vdW-DF2 run on MgCr2O4 (Fd-3m) finished: spin moment of Cr = 2.39 μB [measured: ordered moment = 2.63 μB (for Cr, 4.2 K)]
r2SCAN+D3 run on Cr2 K3 P3 S12 (No. 14) finished: spin moment of Cr = 2.72 μB
r2SCAN with its own U and V run on spinel CdCr2S4 (Fd-3m), on the r2SCAN structure finished: spin moment of Cr = 3.08 μB [measured: ordered moment = 3 μB (normal cubic spinel, single crystal, for Cr, 2 K, SQUID magnetometry)]
HSEsol run on Cl2 Cr1 (No. 58) finished: spin moment of Cr = 3.40 μB [measured: ordered moment = 3.68 μB (for Cr, 4.2 K)]